First-principles data

Task: estimate the r²SCAN result for TiPN3 (C2/c).
Answer: average volume per atom 9.8 Å^3/atom

Q: What does r²SCAN+rVV10 give for InAlSb2 (P-4m2)?
A: The average volume per atom is 31.8 Å^3/atom.

In the lab, BAs (F-43m) shows a volume of 13.63 Å³/atom (diffraction).
Q: What does r²SCAN give for zincblende BAs?
A: The average volume per atom is 13.7 Å^3/atom.

Q: What does r²SCAN+rVV10 give for Ge2TeSe (R-3m)?
A: The average volume per atom is 24.0 Å^3/atom.

Q: What does r²SCAN give for LaCaC (C2/m)?
A: The average volume per atom is 31.4 Å^3/atom.

Task: estimate the r²SCAN result for Mn2VGe (I4/mmm).
Answer: average volume per atom 14.0 Å^3/atom

Task: estimate the PBEsol result for Al2NbTi3 (P-3m1).
Answer: average volume per atom 16.2 Å^3/atom

Q: What does r²SCAN give for AlNbHf2 (Fm-3m)?
A: The average volume per atom is 19.4 Å^3/atom.

Task: estimate the r²SCAN+U result for NiGeO2 (P2_1).
Answer: average volume per atom 14.9 Å^3/atom

Task: estimate the r²SCAN+U result for FeBaTeO6 (P312).
Answer: average volume per atom 14.9 Å^3/atom

Q: What does r²SCAN give for FeNiS4 (P2_1/c)?
A: The average volume per atom is 14.2 Å^3/atom.

Q: What does r²SCAN give for Ga2SrSe4 (Cccm)?
A: The average volume per atom is 27.2 Å^3/atom.